Simulation summary

r2SCAN meta-GGA predicts that Tl2AgRhF6 [Fm-3m] has an occupation n_4d per Rh atom of 7.1, a band center ε_4d − E_VBM of occupied Rh states of -1.71 eV, an occupation n_2p per F atom of 5.6 and a band center ε_2p − E_VBM of occupied F states of -4.40 eV.
r2SCAN meta-GGA predicts that tetragonal AgCuO2 [#98] has a mean atomic volume of 12.5 A^3/atom. In experiments on AgCuO2 (R-3m), the volume is 12.39 Å³/atom (diffraction).
r2SCAN meta-GGA gives orthorhombic NbPtGe [#62] an interband part of Im ε(ω) at a photon energy of 3 eV of 16 and an interband part of Im ε(ω) at a photon energy of 5 eV of 11.
r2SCAN+rVV10 predicts that C8H28AgBiBr8N4 [P-1] has an average Bader charge of Ag of 0.51 e, an average Bader charge of Bi of 1.48 e, an average Bader charge of C of 0.14 e, an average Bader charge of N of -1.12 e, an average Bader charge of H of 0.23 e and an average Bader charge of Br of -0.63 e.